compound	space group	system	theory	remark	ω_max(Γ) [1/cm]	experimental value
LaYO3	P-3m1	biaxial ε∥ = +1%, (10-10) plane	MACE-MPA-0 (machine-learned potential)	without LO-TO splitting	551	-
K2PdF6	Fm-3m	-	SevenNet-0+D3(BJ) (machine-learned potential)	without LO-TO splitting	600	-
MgHfN2	I-42d	-	GGA-PBE	without LO-TO splitting	741	-
ThMn2Si2	I4/mmm	-	PET-OMat-S (machine-learned potential)	not the ground state; without LO-TO splitting	374	-
3C-SiC	F-43m	+1% biaxial strain in the (001) plane	GGA-PBEsol	without LO-TO splitting	776	unstrained SiC (3C (zinc blende), F-43m): highest zone-centre phonon = 797.5 cm⁻¹ (292 K, FTIR reflectance)
CdHgSTe	R3m	-	Stillinger-Weber (force field)	without LO-TO splitting	328	-
Mo2SSe2Te	P3m1	(0001) in-plane biaxial strain of +1.6%, no out-of-plane cell relaxation	MACE-MPA-0+D3(BJ) (machine-learned potential)	without LO-TO splitting	398	-
Al4AsP3	P-43m	biaxial ε∥ = +1.5%, (111) plane	GFN1-xTB (tight binding)	without LO-TO splitting	372	-